orthorhombic hafnium niobium oxide Hf3NbO8 (Amm2); PBE; crystal density 9.410 g/cm3; avg. NN distance r_NN 2.051 Å; a-axis length 3.585 Å; unit cell dimension b 7.164 Å; unit-cell edge length c 10.39 Å; mean Nb-site bond distance (CN = 4) 2.037 Å
trigonal CV2 (P-3m1), biaxially strained by +2.25% in the (0001) plane; MACE-MPA-0 (machine-learned potential); volume per atom 11.2 A^3/atom [lab value: unstrained CV2 (Pbcn): volume = 10.99 Å³/atom (diffraction)]
kesterite Cu2ZnSnSe4 (I-4), +3.38% shear strain between [110] and [001]; PBE; computed energy band gap 0.00 eV [lab value: unstrained Cu2ZnSnSe4 (kesterite, I-4): band gap = 1.0 eV (approximate value)]
NaCl-type gallium(III) nitride; MACE-MPA-0 (machine-learned potential); ΔE relative to the WZ phase 505.7 meV per atom
Ta (Im-3m); optB86b-vdW; density of states N(E) averaged over approximately E_F ± 0.2 eV 1.335 states/eV per atom; ⟨v_F⟩ 6.021 10⁵ m/s; VRH shear modulus G 68.77 GPa; polycrystalline Young's modulus (Hill) 185.6 GPa; elastic stiffness constant C11 280.4 GPa; elastic stiffness constant C12 167.8 GPa [lab value: shear modulus = 69.2 GPa (bcc, polycrystal, 298 K), Young's modulus = 186 GPa (body-centered cubic, 298 K), C11 = 267 GPa (bcc, single crystal, 298 K), C12 = 158 GPa (bcc, single crystal)]
Fe4C (P-43m); PET-OMat-S (machine-learned potential); formation energy per atom 0.48 eV/atom
antiperovskite La3InN (Pm-3m), biaxially strained by -1% in the (001) plane; LDA; density of states N(E) averaged over approximately E_F ± 0.2 eV 0.531 states/eV per atom
wurtzite magnesium telluride, uniaxially strained by +3% along [1-100]; LDA (VWN); computed minimum direct band gap 2.159 eV [lab value: unstrained MgTe (β, wurtzite, P63mc): band gap = 3.49 eV (direct)]
tetragonal AlBN2 (P-4m2), biaxially strained by +1% in the (100) plane; PBE (remark: doubtful); harmonic average of the effective mass of holes over crystal directions 0.724 m_e
trigonal Hg2AsCl (P3m1); HSE06; computed energy band gap 0.00 eV
orthorhombic intermetallic WMo2 (Fmmm), uniaxially strained by -2% along [010]; EAM (force field); volume per atom 15.6 A^3/atom
trigonal rubidium gallium vanadium fluoride Rb4GaVF12 (P-3m1), uniaxially strained by +1.5% along [0001]; PBEsol; lowest Γ-point phonon frequency excluding acoustic modes (imaginary reported as negative) 33.17 cm⁻¹
cubic lanthanum cobalt tin oxide La2CoSnO6 (Fm-3m); r2SCAN; density of states N(E) averaged over approximately E_F ± 0.2 eV 0.603 states/eV per atom; spin polarization ratio near the Fermi energy -100 %; maximum atom-resolved spin moment 2.651 μB
Mg4VN4 (P-43m); PBEsol; density of states N(E) averaged over approximately E_F ± 0.2 eV 0.333 states/eV per atom; spin polarization ratio near the Fermi energy 99.15 %; maximum atom-resolved spin moment 0.970 μB
monoclinic scandium indium nitride Sc2InN3 (C2/m); LDA; harmonic average of the effective mass of holes over crystal directions 0.523 m_e
tetragonal Cs2SiCl2F4 (I4/mmm), biaxially strained by +0.5% in the (110) plane; HSE06@PBE; computed energy band gap 6.98 eV